| compound | symmetry | method | remark | highest phonon wavenumber at q = 0 (without LO–TO splitting) [cm^-1] | measured |
|---|---|---|---|---|---|
| copper zinc tungsten oxide CuZn₃W₄O₁₆ | No. 3 | DFT-r2SCAN | has imaginary modes; without LO-TO splitting | 894 | - |
| YbOBr | No. 129 | PBEsol+U | without LO-TO splitting | 557 | - |
| GeAs | R3m | r2SCAN+rVV10 | without LO-TO splitting | 316 | GeAs (C2/m): highest zone-centre phonon 308 cm⁻¹ (single crystal, polarized Raman) |
| strontium tin oxide SrSnO₃ | No. 74 | DFT-r2SCAN | without LO-TO splitting | 764 | - |
| FeSeS | No. 31 | DFT-r2SCAN | without LO-TO splitting | 389 | - |
| Sr3FeTiO7 | I4mm | r2SCAN+U | has imaginary modes; without LO-TO splitting | 657 | - |
| MgAl₂TeSe₃ | No. 1 | r2SCAN+rVV10 | without LO-TO splitting | 371 | - |
| Ba2YIrO6 | Fm-3m | DFT-r2SCAN | without LO-TO splitting | 779 | - |
| calcium manganese oxide CaMn₂O₆ | No. 12 | r2SCAN+U | without LO-TO splitting | 682 | - |
| BaGa₂Te₂S₂ | No. 66 | r2SCAN+rVV10 | without LO-TO splitting | 357 | - |
| BaScSe₂F | No. 123 | DFT-r2SCAN | without LO-TO splitting | 356 | - |
| CaGeSiO₅ | No. 15 | DFT-r2SCAN | without LO-TO splitting | 988 | - |